DFT results

With r2SCAN, we obtain for SrCa2SSe2 (space group Immm, No. 71) (-3.6% biaxial strain in the (001) plane) a calculated band gap of 2.2 eV.
With PBEsol, we obtain for PdCuO2 (space group C2/m, No. 12) a calculated band gap of 0.0 eV.
With DD-r2SCANH+SOC, we obtain for La2SeSF2 (space group Imm2, No. 44) a calculated band gap of 2.8 eV.
Calculations on Pb2PtSeS2 (space group C2/c) with HSE06 yield a calculated band gap of 0.0 eV.
With PBEsol, we obtain for tetragonal lead titanate a calculated band gap of 1.7 eV.
With WC, we obtain for Ga2PSb (space group R3m, No. 160) a calculated band gap of 0.0 eV.
Experiment gives unstrained RuAl2 (Fddd) a band gap of 0.3 eV (polycrystal, 95% dense, Arrhenius fit of resistivity above 500 K). With GW (G0W0 from HSE06), we obtain for RuAl2 (space group Fddd) (+1.5% uniaxial strain along [010]) a calculated band gap of 1.1 eV.
Calculations on Sc2GaAlN4 (space group P3m1, No. 156) with LDA+SOC yield a calculated band gap of 2.9 eV.
With vdW-DF3-opt1, we obtain for LaInCN2O2 (space group P3m1) (on the lattice of LaYCN2O2) a calculated band gap of 1.9 eV.
Calculations on IrSbTe (space group P2_13, No. 198) with r2SCAN yield a calculated band gap of 0.9 eV.
With TM, we obtain for TaPt2SSe5 (space group P3m1, No. 156) (-1.6% biaxial strain in the (0001) plane) a calculated band gap of 0.0 eV.
Experimentally, GaAl2N3 (alloy, P63mc) has a band gap of 4.87 eV (film, optical transmittance and reflectance). With SG4, we obtain for GaAl2N3 (space group Immm, No. 71) a calculated band gap of 2.7 eV.